Task: estimate the r2SCAN result for monoclinic Gd4Sc2O9 (C2/m).
Answer: mean atomic volume 13.4 A^3/atom

Task: estimate the PBE result for orthorhombic NaNbO3 (Pnma).
Answer: mean atomic volume 12.1 A^3/atom
Measurements on NaNbO3 (Pbcm) find a volume of 11.92 Å³/atom (diffraction).

Task: estimate the r2SCAN result for tetragonal Lu4Ni2B3C4 (I4/mmm).
Answer: mean atomic volume 12.1 A^3/atom

Task: estimate the r2SCAN result for tetragonal Pa2Pt2In (P4/mbm).
Answer: mean atomic volume 22.2 A^3/atom